DFT results

1. NaLiTa2O4 (space group R3m), temperature: 300: Boltzmann equation in r2SCAN mean lattice thermal conductivity in r2SCAN at 300 K 24.2 W/(m K)
2. TiPN3 (space group Cc), temperature: 300: Boltzmann equation in r2SCAN mean lattice thermal conductivity in r2SCAN at 300 K 39.5 W/(m K), lattice thermal conductivity in its worst direction at 300 K by the Boltzmann equation in r2SCAN 31.92 W/(m K), ratio of the best direction's lattice thermal conductivity to the worst's at 300 K by the Boltzmann equation in r2SCAN 1.65, mean width of the phonons, as a share of their frequency, at 300 K by the Boltzmann equation in r2SCAN 0.7 %, share of the lattice thermal conductivity that is tunnelling between modes at 300 K by the Boltzmann equation in r2SCAN 0.0 %
3. Sm2VO4(PO4) (space group Pc), temperature: 300: Boltzmann equation in r2SCAN mean lattice thermal conductivity in r2SCAN at 300 K 2.17 W/(m K), lattice thermal conductivity in its worst direction at 300 K by the Boltzmann equation in r2SCAN 2.04 W/(m K), ratio of the best direction's lattice thermal conductivity to the worst's at 300 K by the Boltzmann equation in r2SCAN 1.18, mean width of the phonons, as a share of their frequency, in r2SCAN at 300 K 2.6 %, share of the lattice thermal conductivity that is tunnelling between modes at 300 K by the Boltzmann equation in r2SCAN 18 %
4. LuCo3O6 (space group C2/m), temperature: 300: Boltzmann equation in r2SCAN mean lattice thermal conductivity in r2SCAN at 300 K 28.5 W/(m K), lattice thermal conductivity in its worst direction at 300 K by the Boltzmann equation in r2SCAN 12.09 W/(m K), ratio of the best direction's lattice thermal conductivity to the worst's at 300 K by the Boltzmann equation in r2SCAN 3.40, mean width of the phonons, as a share of their frequency, at 300 K by the Boltzmann equation in r2SCAN 0.6 %, share of the lattice thermal conductivity that is tunnelling between modes at 300 K by the Boltzmann equation in r2SCAN 1 %
5. AlTaO4 (space group C2/m): Boltzmann equation in r2SCAN mean lattice thermal conductivity in r2SCAN at 300 K 17.8 W/(m K) [lab value: thermal conductivity = 3.9 W/(m K) (polycrystal, 94.5% dense, 298 K, laser flash with DSC heat capacity)]
6. BaY2O4 (space group Pnma), temperature: 300: Boltzmann equation in r2SCAN mean lattice thermal conductivity in r2SCAN at 300 K 5.3 W/(m K), lattice thermal conductivity in its worst direction at 300 K by the Boltzmann equation in r2SCAN 3.11 W/(m K), ratio of the best direction's lattice thermal conductivity to the worst's at 300 K by the Boltzmann equation in r2SCAN 2.77, mean width of the phonons, as a share of their frequency, at 300 K by the Boltzmann equation in r2SCAN 2.1 %, share of the lattice thermal conductivity that is tunnelling between modes at 300 K by the Boltzmann equation in r2SCAN 7 % [lab value: thermal conductivity = 3.9 W/(m K) (polycrystal, 88% dense, 298 K, laser flash with Neumann-Kopp heat capacity)]
7. Li2CaMgCl6 (space group C2/c), temperature: 300: Boltzmann equation in r2SCAN mean lattice thermal conductivity in r2SCAN at 300 K 1.14 W/(m K)
8. anosovite-type Ta3N5: Boltzmann equation in r2SCAN mean lattice thermal conductivity in r2SCAN at 300 K 13.7 W/(m K)
9. spinel MgRh2O4, temperature: 300: Boltzmann equation in r2SCAN mean lattice thermal conductivity in r2SCAN at 300 K 55.9 W/(m K)
10. Cs2HfCl6 (space group P-3m1), temperature: 300: Boltzmann equation in r2SCAN mean lattice thermal conductivity in r2SCAN at 300 K 0.42 W/(m K), lattice thermal conductivity in its worst direction at 300 K by the Boltzmann equation in r2SCAN 0.33 W/(m K), ratio of the best direction's lattice thermal conductivity to the worst's at 300 K by the Boltzmann equation in r2SCAN 1.40, mean width of the phonons, as a share of their frequency, at 300 K by the Boltzmann equation in r2SCAN 6.3 %, share of the lattice thermal conductivity that is tunnelling between modes at 300 K by the Boltzmann equation in r2SCAN 23 %
11. ZnICl (space group Pna21), temperature: 300: Boltzmann equation in r2SCAN mean lattice thermal conductivity in r2SCAN at 300 K 0.75 W/(m K)
12. LaPa3O9 (space group P3m1), temperature: 300: Boltzmann equation in r2SCAN mean lattice thermal conductivity in r2SCAN at 300 K 4.8 W/(m K)
13. Cu2BeSiSe4 (space group I-4), temperature: 300: Boltzmann equation in r2SCAN mean lattice thermal conductivity in r2SCAN at 300 K 6.8 W/(m K)
14. Ba2Mg(BO3)2 (space group R-3m), temperature: 300: Boltzmann equation in r2SCAN mean lattice thermal conductivity in r2SCAN at 300 K 3.22 W/(m K), lattice thermal conductivity in its worst direction at 300 K by the Boltzmann equation in r2SCAN 2.22 W/(m K), ratio of the best direction's lattice thermal conductivity to the worst's at 300 K by the Boltzmann equation in r2SCAN 1.68, mean width of the phonons, as a share of their frequency, at 300 K by the Boltzmann equation in r2SCAN 2.7 %, share of the lattice thermal conductivity that is tunnelling between modes at 300 K by the Boltzmann equation in r2SCAN 11 %
15. IrSbS (space group Pmn21), temperature: 300: Boltzmann equation in r2SCAN mean lattice thermal conductivity in r2SCAN at 300 K 25.9 W/(m K)
16. orthorhombic Ba2SiO4 (space group Pnma), temperature: 300: Boltzmann equation in r2SCAN mean lattice thermal conductivity in r2SCAN at 300 K 1.14 W/(m K), lattice thermal conductivity in its worst direction at 300 K by the Boltzmann equation in r2SCAN 1.02 W/(m K), ratio of the best direction's lattice thermal conductivity to the worst's at 300 K by the Boltzmann equation in r2SCAN 1.22, mean width of the phonons, as a share of their frequency, at 300 K by the Boltzmann equation in r2SCAN 4.9 %, share of the lattice thermal conductivity that is tunnelling between modes at 300 K by the Boltzmann equation in r2SCAN 28 %
17. CdNiF6 (space group P312), temperature: 300: Boltzmann equation in r2SCAN+U mean lattice thermal conductivity in r2SCAN at 300 K 2.47 W/(m K)
18. CuBe3BS5 (space group C2221), temperature: 300: Boltzmann equation in r2SCAN mean lattice thermal conductivity in r2SCAN at 300 K 19.3 W/(m K), lattice thermal conductivity in its worst direction at 300 K by the Boltzmann equation in r2SCAN 16.91 W/(m K), ratio of the best direction's lattice thermal conductivity to the worst's at 300 K by the Boltzmann equation in r2SCAN 1.25, mean width of the phonons, as a share of their frequency, at 300 K by the Boltzmann equation in r2SCAN 0.7 %, share of the lattice thermal conductivity that is tunnelling between modes at 300 K by the Boltzmann equation in r2SCAN 2 %
19. RaTe2O5 (space group P212121), temperature: 300: Boltzmann equation in r2SCAN mean lattice thermal conductivity in r2SCAN at 300 K 0.77 W/(m K), lattice thermal conductivity in its worst direction at 300 K by the Boltzmann equation in r2SCAN 0.53 W/(m K), ratio of the best direction's lattice thermal conductivity to the worst's at 300 K by the Boltzmann equation in r2SCAN 1.70, mean width of the phonons, as a share of their frequency, at 300 K by the Boltzmann equation in r2SCAN 5.0 %, share of the lattice thermal conductivity that is tunnelling between modes at 300 K by the Boltzmann equation in r2SCAN 36 %
20. Mg3WO6 (space group R3), temperature: 300: Boltzmann equation in r2SCAN mean lattice thermal conductivity in r2SCAN at 300 K 6.9 W/(m K), lattice thermal conductivity in its worst direction at 300 K by the Boltzmann equation in r2SCAN 6.91 W/(m K), ratio of the best direction's lattice thermal conductivity to the worst's at 300 K by the Boltzmann equation in r2SCAN 1.00, mean width of the phonons, as a share of their frequency, at 300 K by the Boltzmann equation in r2SCAN 1.8 %, share of the lattice thermal conductivity that is tunnelling between modes at 300 K by the Boltzmann equation in r2SCAN 6 %
21. SiO2 (space group I-42d): Boltzmann equation in r2SCAN mean lattice thermal conductivity in r2SCAN at 300 K 10.99 W/(m K) [lab value: SiO2 (amorphous, fused quartz glass): thermal conductivity = 1.4 W/(m K)]
22. CuGaSnS4 (space group I-4), temperature: 300: Boltzmann equation in r2SCAN mean lattice thermal conductivity in r2SCAN at 300 K 8.9 W/(m K), lattice thermal conductivity in its worst direction at 300 K by the Boltzmann equation in r2SCAN 7.89 W/(m K), ratio of the best direction's lattice thermal conductivity to the worst's at 300 K by the Boltzmann equation in r2SCAN 1.40, mean width of the phonons, as a share of their frequency, at 300 K by the Boltzmann equation in r2SCAN 1.7 %, share of the lattice thermal conductivity that is tunnelling between modes at 300 K by the Boltzmann equation in r2SCAN 1 %
23. ScAlCO (space group R-3m), temperature: 300: Boltzmann equation in r2SCAN mean lattice thermal conductivity in r2SCAN at 300 K 17.3 W/(m K), lattice thermal conductivity in its worst direction at 300 K by the Boltzmann equation in r2SCAN 17.20 W/(m K), ratio of the best direction's lattice thermal conductivity to the worst's at 300 K by the Boltzmann equation in r2SCAN 1.01, mean width of the phonons, as a share of their frequency, at 300 K by the Boltzmann equation in r2SCAN 2.2 %, share of the lattice thermal conductivity that is tunnelling between modes at 300 K by the Boltzmann equation in r2SCAN 2 %
24. Ac2Ge2O7 (space group Cmc21), temperature: 300: Boltzmann equation in r2SCAN mean lattice thermal conductivity in r2SCAN at 300 K 1.7 W/(m K), lattice thermal conductivity in its worst direction at 300 K by the Boltzmann equation in r2SCAN 1.30 W/(m K), ratio of the best direction's lattice thermal conductivity to the worst's at 300 K by the Boltzmann equation in r2SCAN 1.73, mean width of the phonons, as a share of their frequency, in r2SCAN at 300 K 6.4 %, share of the lattice thermal conductivity that is tunnelling between modes at 300 K by the Boltzmann equation in r2SCAN 40 %
25. Zr2Pd2GaBi (space group P-4m2), temperature: 300: Boltzmann equation in r2SCAN mean lattice thermal conductivity in r2SCAN at 300 K 8.29 W/(m K)
26. Lu3AlO6 (space group R-3): Boltzmann equation in r2SCAN mean lattice thermal conductivity in r2SCAN at 300 K 11.5 W/(m K)
27. SrH2 (space group Fm-3m), temperature: 300: Boltzmann equation in r2SCAN mean lattice thermal conductivity in r2SCAN at 300 K 17.1 W/(m K), lattice thermal conductivity in its worst direction at 300 K by the Boltzmann equation in r2SCAN 17.06 W/(m K), ratio of the best direction's lattice thermal conductivity to the worst's at 300 K by the Boltzmann equation in r2SCAN 1.00, mean width of the phonons, as a share of their frequency, at 300 K by the Boltzmann equation in r2SCAN 2.7 %, share of the lattice thermal conductivity that is tunnelling between modes at 300 K by the Boltzmann equation in r2SCAN 1 %
28. chalcopyrite CuAlS2, temperature: 300: Boltzmann equation in r2SCAN mean lattice thermal conductivity in r2SCAN at 300 K 7 W/(m K), lattice thermal conductivity in its worst direction at 300 K by the Boltzmann equation in r2SCAN 6.88 W/(m K), ratio of the best direction's lattice thermal conductivity to the worst's at 300 K by the Boltzmann equation in r2SCAN 1.03, mean width of the phonons, as a share of their frequency, at 300 K by the Boltzmann equation in r2SCAN 2.4 %, share of the lattice thermal conductivity that is tunnelling between modes at 300 K by the Boltzmann equation in r2SCAN 2 %
29. LaAgO2 (space group R-3m), temperature: 300: Boltzmann equation in r2SCAN mean lattice thermal conductivity in r2SCAN at 300 K 8.4 W/(m K)
30. IrAsTe (space group Pmn21), temperature: 300: Boltzmann equation in r2SCAN mean lattice thermal conductivity in r2SCAN at 300 K 27.9 W/(m K)
31. Rb3CrN3 (space group C2/m), temperature: 300: Boltzmann equation in r2SCAN mean lattice thermal conductivity in r2SCAN at 300 K 1.07 W/(m K)
32. 3R-AgRhO2, temperature: 300: Boltzmann equation in r2SCAN mean lattice thermal conductivity in r2SCAN at 300 K 61.8 W/(m K)